compound, symmetry, system, theory, remark, result, observed
rhombohedral SrCaPt3Zn, R3m, -, r2SCAN, -, volume 19 Å³ per atom, -
Mg2Cd4S3Se3, Cm, -, MACE-MPA-0 (machine-learned potential), -, shear modulus (Hill average) 30.44 GPa; Young's modulus (Hill average) 78.44 GPa; Poisson's ratio (Hill average) 0.288; longitudinal speed of sound in a polycrystal 4.359 km/s; transverse speed of sound in a polycrystal 2.377 km/s; elastic Debye temperature 284.5 K, -
Hg2Mn2S3Te, Pm, -, LDA, -, density of states within about 0.2 eV of the Fermi level 0.515 states/eV per atom; spin polarisation near the Fermi level 8.52 %; largest spin moment on one atom 2.911 μB, -
tetragonal Na2SrSiO4, I-42m, -, SevenNet-l3i5 (machine-learned potential), -, elastic constant C44 26.20 GPa; Poisson's ratio (Hill average) 0.339; longitudinal speed of sound in a polycrystal 5.396 km/s; transverse speed of sound in a polycrystal 2.663 km/s; elastic Debye temperature 373.5 K, -
tetragonal BaRh2P2, I4/mmm, -, r2SCAN+D3(BJ)+SOC, -, theoretical band gap 0.0 eV, "band gap 0 eV (a metal, no gap)"
Al4Sb3As, R-3m, at 6 GPa, AM05, -, density of states within about 0.2 eV of the Fermi level 0.375 states/eV per atom, -
alpha′-Ga2S3, Cc, under 8 GPa pressure, r2SCAN, without LO-TO splitting, highest zone-center phonon frequency 432 cm⁻¹, "Ga2S3 (Cc) at ambient pressure: highest zone-centre phonon 411 cm⁻¹ (powder, infrared spectroscopy)"
MgGeN2, I-42d, -2.4% biaxial strain in the (110) plane, PBEsol, -, "energy relative to the unstrained cell 11.83 meV/atom; mean in-plane stress, positive in tension -6.596 GPa", -
tetragonal AgAlSnSe4, I-4, -, r2SCAN+D3(BJ)-ATM+SOC, -, volume 27 Å³ per atom, -
cubic ZnNbCu4, F-43m, -, PET-OMat-S (machine-learned potential), without LO-TO splitting, highest zone-center phonon frequency 359 cm⁻¹, -
trigonal NaGaS2, P-3m1, -, HSE06, -, theoretical band gap 2.6 eV, -
trigonal TaV2SiC4, P3m1, -, HSE06, -, volume 12 Å³ per atom, -
Mg2Cd5Te7, R3m, -, SCAN+rVV10, -, hole mass (harmonic mean over directions) 0.271 m_e, -
Ba3Ca3Sr2Ta4O18, P-6, -, SG4, -, mean electron effective mass 1.54 electron masses, -
cubic FeSi, Pm-3m, (110) in-plane biaxial strain of +1%, PBEsol, -, lowest optical phonon at the zone centre (negative if imaginary) 294.4 cm⁻¹, -
VCo3S4, P-43m, -, HISS, -, volume 17 Å³ per atom, -
monoclinic TaAsS, P21/c, -, HSE06, -, density of states within about 0.4 eV of the Fermi level 0.421 states/eV per atom, -
orthorhombic Y2CuAgSn, Amm2, under 2 GPa pressure, PBEsol, -, lowest optical phonon at the zone centre (negative if imaginary) 76.68 cm⁻¹, -
cubic TlRbSe, F-43m, -, rSCAN, -, mean electron effective mass 0.60 electron masses, -
tetragonal V4FeCo5Al2, I4/mmm, -, MACE-MPA-0 (machine-learned potential), doubtful: it relaxed to a cell whose proportions differ from the given one's by over 8%, volume 12 Å³ per atom, -
tetragonal BaCuSeF, P4/nmm, -, PBEsol, doubtful: the cell is unstable against strain in DFT, elastic constant C11 115.8 GPa; elastic constant C12 31.99 GPa; elastic constant C13 49.53 GPa; elastic constant C33 79.60 GPa; elastic constant C44 -44.75 GPa, -
orthorhombic Au3Ag, Pmm2, under 1.5 GPa pressure, r2SCAN, -, volume 17 Å³ per atom, -
monoclinic Ga3BNAs3, Cm, -, PBEsol, -, lowest optical phonon at the zone centre (negative if imaginary) 56.41 cm⁻¹, -
orthorhombic In2SnTeO8, Cmmm, under 6 GPa pressure, r2SCAN, without LO-TO splitting, highest zone-center phonon frequency 796 cm⁻¹, -